DFT results

We ran r2SCAN on C substituting for O (next to 1 Nb) in tetragonal potassium niobium oxide (1 in 18) and found that its net spin moment of the cell is 2 μB and its largest spin moment on one atom is 1.152 μB.
We ran PBEsol on a neutral Au-site vacancy (site 4 of 5) in PdAu$_{12}$Ag$_3$ (space group P4/mmm) (32-atom cell, from the pure elements) and found that its defect formation energy is 0.83 eV.
When Zn2Sn2P2BiSb (space group P1) is calculated with r2SCAN (remark: doubtful: the gap is so narrow that the bands may be inverted), the mean electron mass is 0.04 electron masses.
We ran MACE-MPA-0 (machine-learned potential) on ScGa$_2$AlN$_4$ (space group Ama2) and found that its energy of formation is -0.98 eV per atom.
We ran r2SCAN on orthorhombic antiperovskite Ca$_3$SiO (space group Pnma) and found that its lattice constant a is 6.653 Å, its lattice constant b is 9.428 Å, its lattice constant c is 6.672 Å, its density is 2.608 g/cm³, its mean distance to the nearest neighbour is 2.513 Å and its mean distance from Si to its 12 nearest neighbours is 3.337 Å. When Ca3SiO (Pnma) is measured, a = 6.666, b = 9.426, c = 6.676 Å (diffraction, on the paper's own axes).
We ran PBE0 on B substituting for Cu in SrCu$_2$O$_2$ (space group I4$_1$/amd) (1 in 12) and found that its calculated widest gap near the Fermi level is 2.885 eV and its calculated gap between filled and empty levels is 2.885 eV. When undoped SrCu2O2 (I41/amd) is measured, the band gap is 3.34 eV (polycrystal, spectroscopic ellipsometry).
When Ag$_2$GeS$_3$ (space group Cc) is calculated with r2SCAN, the mean electron mass is 0.16 electron masses.
We ran r2SCAN on a (11-20)-oriented surface of MgV$_4$AlC$_2$ (space group P-6m2) (5.8 Å film) and found that its calculated band gap is 0.00 eV.